Computed values

crystal & case & theory & average volume per atom [Å^3/atom] & experiment \\
\hline
L12 HfRh$_3$ & -1.2% biaxial strain parallel to (001) & DFT-r2SCAN & 14.8 & unstrained HfRh3 (Pm-3m): volume 14.96 Å³/atom (diffraction) \\